compound  symmetry  system  method  result  measured
LiNbSi2  I4/mmm  wavelength: 633, thickness: 10  r2SCAN, from the optical spectrum  free-carrier plasma energy 3.82 eV  -
YAl₂  P6₃/mmc, hexagonal  -  r2SCAN, from the optical spectrum  free-carrier plasma energy 3.92 eV  -
K₂Se₃  Cmc2₁, orthorhombic  -  r2SCAN  cell volume per atom 30.9 Å³/atom  volume 30.89 Å³/atom (diffraction)
Zr₅In₂C₃  R3̄m, rhombohedral  -  r2SCAN  calculated bandgap energy 0.00 eV  -